When Ruddlesden-Popper SrLa2Al2O7 is calculated with HSE06, the calculated minimum vertical gap between the valence and conduction bands is 4.68 eV.

We ran r²SCAN+U on LiV4O5 (P-1) and found that its calculated minimum vertical gap between the valence and conduction bands is 0.36 eV.

When triclinic SeOBrCl3 (#1) is calculated with HSE06, the calculated minimum vertical gap between the valence and conduction bands is 3.29 eV.

When orthorhombic KNO (#64) is calculated with r²SCANh, the calculated minimum vertical gap between the valence and conduction bands is 3.97 eV, the ρ is 2.05 g/cm³ and the ΔE vs. competing phases is 56 meV/atom.

When monoclinic Rb3As7 (#8) is calculated with HSE06, the calculated minimum vertical gap between the valence and conduction bands is 2.17 eV.

When BiOF (Pnma) is calculated with HSE06, the calculated minimum vertical gap between the valence and conduction bands is 4.65 eV. In the lab, BiOF (P4/nmm) shows a band gap of 3.6 eV (direct).

When rhombohedral Ca2AsBr (#166) is calculated with HSEsol, the calculated minimum vertical gap between the valence and conduction bands is 2.20 eV, the ρ is 3.53 g/cm³ and the ΔE vs. competing phases is 11 meV/atom.

We ran HSE06 on monoclinic ordered CoI1.5Cl0.5 (#5) and found that its calculated minimum vertical gap between the valence and conduction bands is 3.41 eV and its ρ is 3.82 g/cm³.

When BeH2F2 (P43212) is calculated with PBE, the calculated minimum vertical gap between the valence and conduction bands is 9.48 eV.

We ran r2SCAN on β-Li2TiO3 (#15) and found that its calculated minimum vertical gap between the valence and conduction bands is 3.74 eV.

We ran HSE06 on Rb2TeI6 (I4/m) and found that its calculated minimum vertical gap between the valence and conduction bands is 2.32 eV.

When Th3PaO8 (R-3m) is calculated with r2SCAN, the calculated minimum vertical gap between the valence and conduction bands is 0.56 eV.

When monoclinic Sr2InTaO6 (#11) is calculated with HSE06, the calculated minimum vertical gap between the valence and conduction bands is 5.16 eV. In the lab, Sr2InTaO6 (P21/c) shows a band gap of 3.84 eV (powder, diffuse reflectance).

When monoclinic OsAsTe (#14) (no spin) is calculated with r2SCAN, the calculated minimum vertical gap between the valence and conduction bands is 1.63 eV.

When orthorhombic Li2CuN (#33) is calculated with HSE06, the calculated minimum vertical gap between the valence and conduction bands is 1.47 eV.

We ran HSE06 on orthorhombic Na2AuBi (#63) and found that its calculated minimum vertical gap between the valence and conduction bands is 0.69 eV.

We ran HSE06 on hexagonal KMgBe3F9 (#174) and found that its calculated minimum vertical gap between the valence and conduction bands is 9.24 eV.

We ran HSE06+D3 on rhombohedral NaPd2O3 (#166) and found that its calculated minimum vertical gap between the valence and conduction bands is 2.05 eV, its ρ is 5.64 g/cm³ and its ΔE vs. competing phases is 91 meV/atom.

We ran HSEsol on Rb2AgTaS4 (I-4) and found that its calculated minimum vertical gap between the valence and conduction bands is 2.47 eV, its calculated band gap with SOC is 2.44 eV, its ρ is 4.18 g/cm³ and its ΔE vs. competing phases is 77 meV/atom.

We ran HSE06 on monoclinic CaCrSiO5 (#15) and found that its calculated minimum vertical gap between the valence and conduction bands is 2.06 eV.

When Rb3TlY2O6 (C2/m) is calculated with HSE06, the calculated minimum vertical gap between the valence and conduction bands is 3.38 eV.

We ran HSE06 on tetragonal ZrOS (#129) and found that its calculated minimum vertical gap between the valence and conduction bands is 1.66 eV.

When monoclinic ordered CaMg1.5Zn0.5P2 (#6) is calculated with r²SCANh, the calculated minimum vertical gap between the valence and conduction bands is 2.08 eV, the ρ is 2.72 g/cm³ and the ΔE vs. competing phases is 5 meV/atom.

We ran HSE06 on monoclinic BiGaO3 (#8) and found that its calculated minimum vertical gap between the valence and conduction bands is 3.90 eV.

We ran r²SCANh on tetragonal K2LiScP2 (#115) and found that its calculated minimum vertical gap between the valence and conduction bands is 2.84 eV, its ρ is 2.16 g/cm³ and its ΔE vs. competing phases is -34 meV/atom.

We ran HSE06 on rhombohedral LuAcO3 (#167) and found that its calculated minimum vertical gap between the valence and conduction bands is 5.26 eV, its ρ is 9.73 g/cm³ and its ΔE vs. competing phases is 35 meV/atom.

We ran HSE06 on hexagonal BaF2 (#189) and found that its calculated minimum vertical gap between the valence and conduction bands is 8.42 eV. As measured, BaF2 (fluorite, Fm-3m) has a smallest direct gap of 11.0 eV (single crystal, Γ15-Γ1 interband transition, above exciton peak, reflection spectra).

We ran HSE06 on rhombohedral MgHfN2 (#166) and found that its calculated minimum vertical gap between the valence and conduction bands is 3.48 eV, its ρ is 8.55 g/cm³ and its ΔE vs. competing phases is 14 meV/atom.

We ran HSE06 on Cs2AgSbBr6 double perovskite and found that its calculated minimum vertical gap between the valence and conduction bands is 2.66 eV.

When CuAlSnS4 (I-4) is calculated with HSE06, the calculated minimum vertical gap between the valence and conduction bands is 2.30 eV.

When monoclinic Tl5AsS4 (#8) is calculated with HSE06, the calculated minimum vertical gap between the valence and conduction bands is 1.55 eV.

When monoclinic TlAuBr4 (#14) is calculated with HSE06, the calculated minimum vertical gap between the valence and conduction bands is 2.21 eV and the calculated band gap with SOC is 2.05 eV.